Simulation summary

Q: What does DFT (PBEsol) give for Pd3Au3Ge2 (R-3m) (at 4 GPa)?
A: The calculated band-gap energy is 0.0 eV.

Task: estimate the rSCAN result for rutile HfO2 (#136) (+1.6% biaxial strain in the (001) plane).
Answer: calculated band-gap energy 4.4 eV
In the lab, unstrained HfO2 (monoclinic, P21/c) shows a band gap of 5.7 eV.

Task: estimate the hybrid DFT (HSE06) result for GeHf2N4 (P21/m).
Answer: calculated band-gap energy 2.5 eV

Task: estimate the PBE0@PBE result for Si2GeO6 (#21).
Answer: calculated band-gap energy 7.1 eV

Q: What does DFT (PBE) give for VPtTe4 (P2/m) (-3% biaxial strain in the (001) plane, other dimensions held)?
A: The calculated band-gap energy is 0.0 eV.

Q: What does SCAN give for FeBi2ScO6 (#146) (-1.5% uniaxial strain along [0001]) (remark: not the ground state)?
A: The calculated band-gap energy is 1.8 eV.

Q: What does HSE06@PBE give for WSSe (#8) (+1.6% biaxial strain in the (100) plane)?
A: The calculated band-gap energy is 1.2 eV.
Measurements on WSSe (P3m1) find an optical gap of 1.84 eV (film, 1 layer, photoluminescence band centre).

Task: estimate the DFT (LDA) result for Si5Ge4Sn (R3m).
Answer: calculated band-gap energy 0.0 eV

Task: estimate the DFT (LDA) result for CdTe (+1% uniaxial strain along [001]).
Answer: calculated band-gap energy 0.6 eV
In the lab, unstrained CdTe (zincblende, F-43m) shows a band gap of 1.49 eV (298 K, direct).

Q: What does SCAN give for NbMoN2 (P-6m2) (at 20 GPa)?
A: The calculated band-gap energy is 0.0 eV.

Task: estimate the HSE06@PBE result for GeHfO3 (#38).
Answer: calculated band-gap energy 3.6 eV

Task: estimate the hybrid DFT (HSE06) result for AgNaSe (#129).
Answer: calculated band-gap energy 1.0 eV

Task: estimate the revPBE result for TiSnBa2O6 (#99).
Answer: calculated band-gap energy 2.0 eV

Q: What does HSE06@PBE give for GeSiO4 (#82) (-1% uniaxial strain along [001])?
A: The calculated band-gap energy is 6.7 eV.

Q: What does DFT (r2SCAN) give for cubic ZrBaO3 (#221) (-1.5% biaxial strain in the (001) plane)?
A: The calculated band-gap energy is 3.6 eV.
Experimentally, unstrained ZrBaO3 (perovskite, Pm-3m) has a band gap of 5.0 eV (powder, optical spectroscopy).

Task: estimate the HSE06@PBE result for 14H-SiC.
Answer: calculated band-gap energy 2.7 eV
Experimentally, SiC (2H) has a band gap of 3.33 eV (low temperature).